Compound; Symmetry; Case; experiment; Theory; Remark; Result
GeSi5; Pmma, No. 51; uniaxial [010] strain of -2.4%; -; GFN1-xTB (tight binding); doubtful: the gap is so narrow that the bands may be inverted; electron effective mass m* 0.35 mₑ
NbZrPb2O6; P4/mmm, No. 123; under +3.6% shear between [110] and [001]; -; PET-OMat-S (machine-learned potential); doubtful: the cells may differ in a second way, such as a distortion that only some of them made, so their differences needn't come from the stated change; "strain energy E_s 2.697 meV/atom; τ 2.025 GPa"
WO3; P4/nmm; -; WO3 (P21/c): smallest direct gap 3.5 eV (direct optical gap, photoelectrochemical); GW (G0W0@PBE); -; calculated smallest direct gap 1.192 eV
Nb; I4/mmm; -; -; MACE-MPA-0 (machine-learned potential); -; ω_max(Γ) of the simulation cell 161.7 cm^-1
NiCo3Ge4; R3, No. 146; constrained to the Co3NiSi4 lattice; -; rSCAN; -; density of states within about 0.2 eV of the Fermi energy 0.368 states/eV per atom
Sc4InN5; C2/m; -1.5% uniaxial strain along [010], other dimensions held; -; GGA-PBEsol; -; electron effective mass m* 0.39 mₑ
PtSnWSe6; P3m1; at 1 GPa; -; rev-vdW-DF2; -; density of states within about 0.2 eV of the Fermi energy 0.206 states/eV per atom
BaSrCuO3; Imm2; -0.75% biaxial strain in the (001) plane; -; GGA-PBEsol; -; "a-axis lattice constant 3.633 angstrom; unit cell dimension b 3.998 angstrom; unit-cell parameter c 12.81 angstrom; calculated density 6.005 g/cc; average distance from each atom to its closest neighbor 2.152 angstrom; shortest O nearest-neighbour distance 1.905 angstrom"
gallium monoselenide; -; 2D sheet, both in-plane lattice constants changed by +1.2%; -; MACE-MPA-0+D3(BJ) (machine-learned potential); -; "strain energy E_s 2.575 meV/atom; mean normal membrane stress (tension positive) 1.076 N/m"
NbSiC2; P-4m2, No. 115; -; -; PET-OMat-S (machine-learned potential); -; "polycrystalline shear modulus in the Voigt-Reuss-Hill approximation 43.62 GPa; modulus of elasticity (Hill average) 121.3 GPa; elastic stiffness coefficient c11 295.9 GPa; elastic stiffness coefficient c12 91.91 GPa; elastic stiffness coefficient c13 147.8 GPa; elastic stiffness coefficient c33 301.2 GPa"
MoTiN2; P-6m2, No. 187; constrained to the HfMoN2 lattice; -; GGA-PBE; -; "average distance from each atom to its closest neighbor 2.213 angstrom; mean Ti-site bond distance (CN = 6) 2.245 angstrom"
MoTiN2O2; C2/m, No. 12; +0.5% (010) biaxial strain; -; GLLB-SC; -; calculated VBM–CBM gap 2.96 eV
vacancy-ordered double perovskite cesium hexachlorotellurate(IV); -; at a pressure of 1 GPa; Cs2TeCl6 (Fm-3m) at ambient pressure: highest zone-centre phonon 289 cm⁻¹ (single crystal, Raman); GGA-PBEsol; without LO-TO splitting; highest-frequency Γ mode without LO–TO splitting 285 cm^-1
Cs2WTlF6; Fm-3m; -; -; PET-MAD-S 1.6 (machine-learned potential); without LO-TO splitting; highest-frequency Γ mode without LO–TO splitting 498 cm^-1
Cd2SrSb2; P-3m1, No. 164; -; a = 4.709, c = 7.822 Å (diffraction); r²SCAN; -; "calculated density 5.976 g/cc; average distance from each atom to its closest neighbor 2.994 angstrom; a-axis lattice constant 4.755 angstrom; unit-cell parameter c 7.891 angstrom; mean Cd-site bond distance (CN = 4) 2.920 angstrom"
MnFePtCo5; Pmmm; -; -; GGA-PBEsol; -; magnetization M 1.55 μ_B/atom
nickelous oxide; P4_2/mmc, No. 131; -; NiO (R-3m): highest zone-centre phonon 398.6 cm⁻¹ (295 K, infrared reflectivity); GGA-PBEsol; without LO-TO splitting; highest-frequency Γ mode without LO–TO splitting 671 cm^-1
Li10Mn3F16; R-3m; -; -; r²SCAN; -; magnetization M 0.17 μ_B/atom
HfSSe; P3m1, No. 156; -; -; revTPSS; doubtful: it includes the strain energy of another functional's geometry; formation energy -1.49 eV atom⁻¹
Y2GeSnO7; Cm, No. 8; -; -; MACE-MPA-0 (machine-learned potential); -; formation energy -2.67 eV atom⁻¹
ordered Na0.5Li0.5TaO3; R32, No. 155; -; -; HSE06@PBE; -; calculated VBM–CBM gap 4.88 eV
ordered GaSbSe1.5Te1.5; Cm, No. 8; -; -; PBE+D3(BJ); -; V/N 26.1 A^3/atom
ordered Si0.5Ge0.5; P3m1, No. 156; uniaxial [11-20] strain of +1.2%; -; PET-OMat-S (machine-learned potential); -; V/N 22.1 A^3/atom
molybdenum(IV) selenide; -; 2D sheet; -; Stillinger-Weber (force field); without LO-TO splitting; highest-frequency Γ mode without LO–TO splitting 403 cm^-1